DFT results

crystal  symmetry  theory  remark  result  measured
TiSi3C4  P3m1, trigonal  PET-OMAD-S (machine-learned potential)  -  C44 62.13 GPa  -
FeCoSi4  R-3m, rhombohedral  MACE-MPA-0 (machine-learned potential)  -  C44 42.13 GPa; Voigt-Reuss-Hill Poisson ratio ν_VRH 0.384; vL (polycrystal) 6.705 km s⁻¹; transverse wave speed cT in a polycrystalline solid 2.908 km s⁻¹; Debye temperature derived from elastic moduli 415.9 K  -
Al5P3As2  R3m  MACE-MPA-0 (machine-learned potential)  -  C44 35.71 GPa; Voigt-Reuss-Hill Poisson ratio ν_VRH 0.309; calculated Vickers hardness (empirical relation) 6.077 GPa; vL (polycrystal) 7.093 km s⁻¹; transverse wave speed cT in a polycrystalline solid 3.729 km s⁻¹; Debye temperature derived from elastic moduli 445.3 K  -
yttrium oxide  R-3c, rhombohedral  PBEsol  -  C44 65.58 GPa; Voigt-Reuss-Hill Poisson ratio ν_VRH 0.308; vL (polycrystal) 6.663 km s⁻¹; transverse wave speed cT in a polycrystalline solid 3.509 km s⁻¹; Debye temperature derived from elastic moduli 481.5 K  Y2O3 (Ia-3): Poisson's ratio 0.299 (polycrystal, 293 K), longitudinal speed of sound 6.88 km/s (at room temperature, by a pulse-echo method, on a polycrystal), transverse speed of sound 3.712 km/s (polycrystal, 99.7% dense, ultrasonic), Debye temperature 451 K
MgHg4S5  R3m, rhombohedral  PBE  -  C44 14.08 GPa  -
BiSbSeTe2  R3m  PBE+D3(BJ)  -  C44 31.61 GPa; Voigt-Reuss-Hill Poisson ratio ν_VRH 0.240  -
NiAl7  P-6m2, hexagonal  EAM (force field)  doubtful: it relaxed to a cell whose proportions differ from the given one's by over 8%  C44 21.21 GPa; Voigt-Reuss-Hill Poisson ratio ν_VRH 0.340  -
vacancy-ordered double perovskite cesium tin(IV) iodide  -  PBEsol  doubtful  C44 7.89 GPa  -